DFT results

Within PBEsol, In3AlAs2P2 in Cm (4 + 4 superlattice) is found to have a V/N of 25.4 Å3/atom.
Within PBE+D3(BJ), triclinic HfSnCl8 in P-1 ((2+2) SL) is found to have a formation enthalpy of -1.49 eV/atom.
Within PBE+D3(BJ), a freestanding sheet of MoSeTe is found to have a lattice parameter a of 3.392 Å, a ⟨dNN⟩ of 2.600 Å and a z_max − z_min of the atomic positions of 3.499 Å.
A freestanding sheet of MoSSe (bilayer, parallel stacking, Se over Mo) was studied in PBE+D3(BJ), where its theoretical smallest valence-to-conduction band gap at the same k-point equals 0.979 eV.
AgCuPdSn in Pmn21 was studied in AM05, where its near-Fermi-level density of states (DOS, window half-width ≈ 0.4 eV) equals 0.356 states/eV per atom.
Ag2InSn in P2/m (3 + 3 superlattice) was studied in PBEsol, where its near-Fermi-level density of states (DOS, window half-width ≈ 0.4 eV) equals 0.322 states/eV per atom.
tetragonal CoCu in P4/mmm ((1+1) SL) was studied in LDA (VWN), where its near-Fermi-level density of states (DOS, window half-width ≈ 0.4 eV) equals 1.140 states/eV per atom, its spin polarisation near the Fermi level equals -68.20 % and its maximum atom-resolved spin moment equals 1.659 μB.
tetragonal BaSrTi2O6 in P4/mmm ((1+1) SL) was studied in r²SCAN, where its V/N equals 12.4 Å3/atom.
Within PBEsol, tetragonal NbSF2 in P4/mmm is found to have a formation enthalpy of -2.06 eV/atom.
orthorhombic CsLaZr2O6 in Amm2 was studied in r²SCAN, where its V/N equals 14.7 Å3/atom.
Within HSE06, a freestanding sheet of VS2 (bilayer, 180° twist, S above a hollow site) is found to have a maximum atom-resolved spin moment of 1.132 μB.
Within PBEsol, cubic RuSi2 in Fm-3m is found to have a theoretical electronic band gap of 0.00 eV.
Within PBE, rhombohedral ScInGaAlO6 in R3 ((2+2) SL) is found to have a density ρ of 5.438 g/cm3, a ⟨dNN⟩ of 1.964 Å, a lattice parameter a of 5.211 Å, a unit cell dimension c of 27.46 Å, an average distance from In to its 6 nearest neighbors of 2.195 Å and an average distance from Sc to its 6 nearest neighbors of 2.140 Å.
Within r²SCAN, orthorhombic ZnCdS2 in Pmmn ((2+2) SL) is found to have a V/N of 18.3 Å3/atom.
Within PBE+D3(BJ), Hf2S2TeSe in P3m1 (2 + 2 superlattice) is found to have a formation enthalpy of -1.38 eV/atom.
Within PBEsol, monoclinic Cd2MgZnSeTe3 in Pm ((1+1) SL) is found to have a directional harmonic mean hole mass ⟨1/mh*⟩⁻¹ of 0.201 m_e.
trigonal TaVC in P3m1 was studied in PBE, where its V/N equals 12.6 Å3/atom.
A freestanding sheet of Bi2Te2Se (bilayer, parallel stacking, Te over Te) was studied in HSE06, where its theoretical electronic band gap equals 1.10 eV.
Within PET-OMat-S (machine-learned potential), cubic NiNbMo2 in Fm-3m is found to have a formation enthalpy of 0.22 eV/atom.
Within vdW-DF-cx, a freestanding sheet of MoS2 (bilayer, 180° twist, S above a hollow site) is found to have an interlayer binding energy of the bilayer of 0.425 J/m2.
Within PBE, trigonal BaSrCd4As4 in P-3m1 ((2+2) SL) is found to have a formation enthalpy of -0.64 eV/atom.
When AgGaSe2 (I-42d) is measured, the density is 5.84 g/cm³ (chalcopyrite, X-ray) and a = 5.992, c = 10.883 Å (diffraction). Within r²SCAN, chalcopyrite AgGaSe2 in I-42d is found to have a density ρ of 5.600 g/cm3, a ⟨dNN⟩ of 2.480 Å, a lattice parameter a of 6.015 Å, a unit cell dimension c of 11.00 Å and an average distance from Ga to its 4 nearest neighbors of 2.422 Å.
Within r²SCAN, trigonal Cd4TeSSe2 in P3m1 ((1+1) SL) is found to have a V/N of 29.5 Å3/atom.
orthorhombic Ni4PtGeSi2 in Pmm2 ((2+2) SL) was studied in PET-OMat-S (machine-learned potential), where its V/N equals 12.4 Å3/atom.